marcasite-type iron diselenide (space group Pnnm, no. 58) / MS2 / a: 4.754 Å / b lattice parameter: 5.759 Å / lattice parameter c: 3.596 Å [measured: a = 4.804, b = 5.784, c = 3.586 Å (diffraction, on the paper's own axes)]